DFT results

* orthorhombic TiMo(100) surface [Cmmm, No. 65], 11.1 Å slab: PET-MAD-S 1.6 (machine-learned potential) specific surface energy 2.70 J m-2
* ZnS (zinc(II) sulfide), (10-10) slab, ~13 Å thick, outermost S replaced by O: GGA-PBE VBM depth below vacuum 5.58 eV
* rock salt aluminum nitride(001) surface, 12.2 Å slab: HSE theoretical minimum direct band gap 4.324 eV; vs experiment: AlN (F-43m): smallest direct gap = 5.93 eV (film, spectroscopic ellipsometry)
* Ga3PAsSb [Imm2], (010) surface, 8.1 Å film: HSE theoretical band gap 1.30 eV
* rhombohedral ZrSiC2 [R3m, No. 160], substitutional B on the C site (next to 1 Si), (0001) biaxial strain ε∥ = +3.6% (ordered-cell indexing), 1 of 14 sublattice sites: HSE theoretical largest eigenvalue gap in the neighborhood of the Fermi level 1.106 eV, theoretical HOMO-LUMO gap 0.000 eV, total spin moment ms of the cell 1 μ_B, highest spin moment of any atom 0.265 μ_B
* WZrMo2Se8 [Pmm2]: GGA-PBE (remark: doubtful: it includes the strain energy of another functional's geometry) mixing energy relative to WMo3Se8 and WZr3Se8 in the Pmm2 structure 39.08 meV atom⁻¹
* trigonal Sn2GeSeTe2(11-20) surface [P3m1, No. 156], 4.3 Å slab: PET-MAD-S 1.6 (machine-learned potential) specific surface energy 0.19 J m-2
* monoclinic Al10InGaN12 [C2/m, No. 12]: GGA-PBEsol (remark: doubtful) effective mass of electrons 0.40 m_e
* PtAl, (110) slab, ~13 Å thick, outermost Al replaced by Mn: GGA-PBEsol N(E) within ~0.2 eV of EF 0.492 states/eV per atom, spin polarization near the Fermi level -4.12 %, highest spin moment of any atom 3.845 μ_B
* orthorhombic PdS2 [Pbca], sheet, 2 layers: r²SCAN+rVV10 EA 4.50 eV
* Zn5S2Se2Te [I-4m2]: GGA-PBE (remark: doubtful) directional harmonic mean hole mass ⟨1/mh*⟩⁻¹ 0.279 m_e
* trigonal Al2CS(11-20) surface [P3m1, No. 156], 6.9 Å slab: GGA-PBEsol mean nearest-neighbour distance 1.993 Å, z_max − z_min of the slab's atomic positions 5.618 Å, shortest interatomic distance 1.839 Å
* hexagonal SrPtAs [P63/mmc, No. 194], substitutional Pb on the As site, substituted fraction x = 1/8: AM05 (remark: doubtful: it includes the strain energy of another functional's geometry) energy of substitution 1.75 eV
* trigonal AgCuBr2(11-20) surface [P3m1, No. 156], 4.2 Å slab: GGA-PBE specific surface energy 0.04 J m-2
* rhombohedral ScAlN2 [R-3m, No. 166], substitutional O on the N site, substituted fraction x = 1/14: r²SCAN theoretical largest eigenvalue gap in the neighborhood of the Fermi level 1.370 eV, theoretical HOMO-LUMO gap 0.000 eV
* TaMoSe3S, sheet: r²SCAN N(E) within ~0.4 eV of EF 0.419 states/eV per atom, E_mix (reference: TaMoSe4 and TaMoS4 sheets of the same type) -10.67 meV atom⁻¹
* hcp Ru [P63/mmc], (0001) surface, 8.6 Å film: WC N(E) within ~0.2 eV of EF 1.257 states/eV per atom
* orthorhombic CaFCl [Pmmn, No. 59], substitutional Se on the Cl site, 25% Se doping, +1.2% biaxial strain in the (100) plane: GGA-PBE total spin moment ms of the cell 1 μ_B, highest spin moment of any atom 0.486 μ_B
* HfSe2 [P-3m1], Cl substituting for Se, under -0.75% of biaxial strain in the (0001) plane, 1 in 18: PBE+D3(BJ) unit-cell edge length a 3.687 Å, c-axis lattice parameter 6.104 Å, mean dopant–neighbour distance over the 3 closest atoms 2.677 Å, change in average atomic volume 0.140 %
* SrSi2 [P4332], (001) surface, 8.1 Å film: optB86b-vdW (remark: doubtful) work function φ 3.64 eV
* diamond-cubic germanium(111) surface [Fd-3m, No. 227], 10.0 Å thick hydrogen-passivated film: HSE theoretical band gap 1.02 eV
* ferroelectric orthorhombic zirconium oxide(100) surface, 5.3 Å slab: DFT-LDA (remark: doubtful: it includes the strain energy of another functional's geometry) specific surface energy 1.58 J m-2; vs experiment: ZrO2 (amorphous): mean surface energy = 0.7 J/m² (surface enthalpy, derived from experimental data)
* rhombohedral Ge3Si3N8 [R-3m, No. 166]: GGA-PBEsol ΔEf -0.57 eV per atom
* orthorhombic Ge2SSe [Pmn21, No. 31], neutral S-on-Se antisite, +2.4% biaxial epitaxial strain on (010) (ordered-phase indexing), 32-atom simulation cell, elemental phases as reference: rev-vdW-DF2 E_form -0.26 eV
* MgAg3, (111) slab, thickness t ≈ 7 Å: GGA-PBEsol N(E) within ~0.2 eV of EF 0.449 states/eV per atom
* hexagonal Hg3AsSe3SI [P63mc, No. 186]: PBEsol+D3(BJ) (remark: doubtful: it includes the strain energy of another functional's geometry) ΔEf -0.25 eV per atom
* CoAl2, (001) slab, ~8 Å thick, outermost Al replaced by Ga: GGA-PBEsol work function φ 4.07 eV
* orthorhombic MgSiN2 [Pna21], Sb substituting for Si, 12.5% Sb: mBJ theoretical largest eigenvalue gap in the neighborhood of the Fermi level 2.534 eV, theoretical HOMO-LUMO gap 1.202 eV; vs experiment: undoped MgSiN2 (wurtzite-type superstructure, orthorhombic, Pna21): band gap = 5.6 eV (powder, X-ray absorption and emission spectroscopy)
* BiSb5Se9, two-dimensional structure: GGA-PBEsol mean nearest-neighbour distance 2.814 Å, thickness between the outermost atoms 6.865 Å, unit-cell edge length a 6.951 Å, average distance from Sb to its 6 nearest neighbors 2.875 Å, average distance from Bi to its 6 nearest neighbors 2.940 Å
* zinc blende indium(III) phosphide(110) surface [F-43m, No. 216], 16.6 Å slab: HSE06@PBE VBM depth below vacuum 5.56 eV; vs experiment: ionisation energy = 5.68 eV (single crystal, (110) face, photoelectric threshold)
* tetragonal Pb2SnS2Se [I4mm, No. 107]: DFT-LDA theoretical band gap 0.59 eV
* HfZrTiSe6 [R3], sheet, 2 layers: PBE+D3(BJ) cleaving energy 0.49 J m-2